Calculated properties

## cubic perovskite lead metastannate
PET-OMat-S (machine-learned potential) results
volume: 14.1 Å³ per atom
measured: PbSnO3 (Fd-3m): volume = 15.39 Å³/atom (diffraction)

## AgAuCu2 (Pmm2), (001) in-plane biaxial strain of -0.5%
EAM (force field) results
volume: 14.7 Å³ per atom